ordered PbTe0.75Se0.25 (space group Pm-3m, No. 221) by GGA-PBEsol => formation enthalpy -0.4 eV atom⁻¹
HYO2 (space group Pmn21, No. 31) by rSCAN (remark: doubtful: it includes the strain energy of another functional's geometry) => formation enthalpy -2.9 eV atom⁻¹
ZrSn2SiO8 (space group Cm) by SevenNet-l3i5 (machine-learned potential) => formation enthalpy -2.1 eV atom⁻¹
ordered GaSe0.5S0.5 (space group R3m, No. 160), nanosheet, 1-layer-thick film by PET-OMat-S+D3(BJ) (machine-learned potential) => formation enthalpy -0.6 eV atom⁻¹
GaAl2 (space group C2/c, No. 15) by MACE-MPA-0 (machine-learned potential) => formation enthalpy 0.0 eV atom⁻¹
FeTi2S4 (space group C2/m, No. 12) by r2SCAN meta-GGA (remark: doubtful: it includes the strain energy of another functional's geometry) => formation enthalpy -1.2 eV atom⁻¹
ordered Al0.5In0.25Ga0.25Se (space group I222, No. 23) by GGA-PBEsol => formation enthalpy -0.5 eV atom⁻¹
beta-MoTe2 by PBE+D3(BJ) => formation enthalpy -0.3 eV atom⁻¹ [measured: formation enthalpy -84 kJ/mol, or -0.2902 eV/atom (powder, 298.15 K, quoted from O'Hare and Hope)]